{"compound": "CsICl2", "space_group": "R-3m", "experiment": "formation enthalpy -511 kJ/mol, or -1.324 eV/atom (powder, reaction calorimetry with aqueous silver nitrate)", "method": "MACE-MPA-0+D3(BJ) (machine-learned potential)", "formation energy [eV/atom]": -1.45}
{"compound": "tetragonal CoNiAl2 intermetallic", "space_group": "I4/mmm, No. 139", "method": "PBE", "formation energy [eV/atom]": -0.61}
{"compound": "monoclinic As4P3Br3", "space_group": "Cm, No. 8", "system": "nanosheet, 1 monolayer", "method": "PET-MAD-S 1.6+D3(BJ) (machine-learned potential)", "formation energy [eV/atom]": -0.05}
{"compound": "monoclinic GeSiS2O2", "space_group": "C2, No. 5", "method": "r2SCAN", "formation energy [eV/atom]": -1.43}